{"formula": "BaTaVO6 (barium tantalum vanadium oxide)", "sg": "No. 143", "xc": "r2SCAN + spin-orbit coupling", "r2SCAN gap with the coupling [eV]": 2.89}
{"formula": "BaLaAgTe2Se", "sg": "No. 63", "xc": "r2SCAN + spin-orbit coupling", "r2SCAN gap with the coupling [eV]": 1.21}
{"formula": "C16H10N2OS", "sg": "No. 2", "xc": "r2SCAN + spin-orbit coupling", "r2SCAN gap with the coupling [eV]": 1.81}
{"formula": "RhGeSe", "sg": "No. 4", "xc": "r2SCAN + spin-orbit coupling", "r2SCAN gap with the coupling [eV]": 0.38}
{"formula": "CsAg3ZrSe4 (cesium silver zirconium selenide)", "sg": "No. 215", "xc": "r2SCAN + spin-orbit coupling", "r2SCAN gap with the coupling [eV]": 1.47}
{"formula": "PbAcTaO6", "sg": "P-31c", "xc": "r2SCAN + spin-orbit coupling", "r2SCAN gap with the coupling [eV]": 2.56}
{"formula": "C6H13CdNO9", "sg": "No. 4", "xc": "r2SCAN + spin-orbit coupling", "r2SCAN gap with the coupling [eV]": 5.20}
{"formula": "AcAg2BSe4", "sg": "No. 23", "xc": "r2SCAN + spin-orbit coupling", "r2SCAN gap with the coupling [eV]": 0.49}
{"formula": "C6H8BrN", "sg": "No. 62", "xc": "r2SCAN + spin-orbit coupling", "r2SCAN gap with the coupling [eV]": 2.91}
{"formula": "BaCaZnF6", "sg": "Imma", "xc": "r2SCAN + spin-orbit coupling", "r2SCAN gap with the coupling [eV]": 5.53}
{"formula": "Y2OSe2", "sg": "Pnma", "xc": "r2SCAN + spin-orbit coupling", "r2SCAN gap with the coupling [eV]": 2.13}
{"formula": "AcP3N6", "sg": "No. 72", "xc": "r2SCAN + spin-orbit coupling", "r2SCAN gap with the coupling [eV]": 1.94}
{"formula": "intermetallic RaTlBi", "sg": "No. 156", "xc": "r2SCAN + spin-orbit coupling", "r2SCAN gap with the coupling [eV]": 0.19}
{"formula": "NaSr2MnH6 (sodium strontium manganese hydride)", "sg": "No. 225", "xc": "r2SCAN + spin-orbit coupling", "r2SCAN gap with the coupling [eV]": 1.45}
{"formula": "Ruddlesden-Popper Ba3Zr2S7", "sg": "No. 136", "xc": "r2SCAN + spin-orbit coupling", "r2SCAN gap with the coupling [eV]": 1.10, "expt.": "band gap 1.28 eV (single crystal, 295 K, photoluminescence peak)"}
{"formula": "BeInF5 (beryllium indium fluoride)", "sg": "No. 15", "xc": "r2SCAN + spin-orbit coupling", "r2SCAN gap with the coupling [eV]": 6.15}
{"formula": "K2TlNbO4 (potassium thallium niobium oxide)", "sg": "No. 42", "xc": "r2SCAN + spin-orbit coupling", "r2SCAN gap with the coupling [eV]": 2.99}
{"formula": "Tl2ScSbTe4", "sg": "No. 10", "xc": "r2SCAN + spin-orbit coupling", "r2SCAN gap with the coupling [eV]": 0.00}
{"formula": "C12H16F4O4", "sg": "No. 2", "xc": "r2SCAN + spin-orbit coupling", "r2SCAN gap with the coupling [eV]": 5.45}
{"formula": "AlTeBr", "sg": "No. 14", "xc": "r2SCAN + spin-orbit coupling", "r2SCAN gap with the coupling [eV]": 3.05}
{"formula": "CaCd2As2", "sg": "P-3m1", "xc": "r2SCAN + spin-orbit coupling", "r2SCAN gap with the coupling [eV]": 0.68}
{"formula": "TiSnO4 (titanium tin oxide)", "sg": "No. 109", "xc": "r2SCAN + spin-orbit coupling", "r2SCAN gap with the coupling [eV]": 2.20}
{"formula": "C26H32N2O8", "sg": "P-1", "xc": "r2SCAN + spin-orbit coupling", "r2SCAN gap with the coupling [eV]": 3.29}
{"formula": "K2AgYCl6 (potassium silver yttrium chloride)", "sg": "No. 14", "xc": "r2SCAN + spin-orbit coupling", "r2SCAN gap with the coupling [eV]": 4.08}
{"formula": "Rb3Na(TeO3)2", "sg": "P-3m1", "xc": "r2SCAN + spin-orbit coupling", "r2SCAN gap with the coupling [eV]": 3.72}
{"formula": "Cs3InO3 (cesium indium oxide)", "sg": "No. 12", "xc": "r2SCAN + spin-orbit coupling", "r2SCAN gap with the coupling [eV]": 2.81}
{"formula": "SnS (tin sulfide)", "sg": "No. 2", "xc": "r2SCAN + spin-orbit coupling", "r2SCAN gap with the coupling [eV]": 0.75, "expt.": "SnS (Pnma): band gap 1.1 eV"}
{"formula": "C7H7ClN2", "sg": "No. 2", "xc": "r2SCAN + spin-orbit coupling", "r2SCAN gap with the coupling [eV]": 3.70}
{"formula": "Ac(CN2)F", "sg": "No. 63", "xc": "r2SCAN + spin-orbit coupling", "r2SCAN gap with the coupling [eV]": 3.65}
{"formula": "Rb3PaS4 (rubidium protactinium sulfide)", "sg": "No. 65", "xc": "r2SCAN + spin-orbit coupling", "r2SCAN gap with the coupling [eV]": 1.52}
{"formula": "La2TiS5 (lanthanum titanium sulfide)", "sg": "No. 62", "xc": "r2SCAN + spin-orbit coupling", "r2SCAN gap with the coupling [eV]": 1.03}
{"formula": "LiTl2SbO6", "sg": "R3", "xc": "r2SCAN + spin-orbit coupling", "r2SCAN gap with the coupling [eV]": 1.09}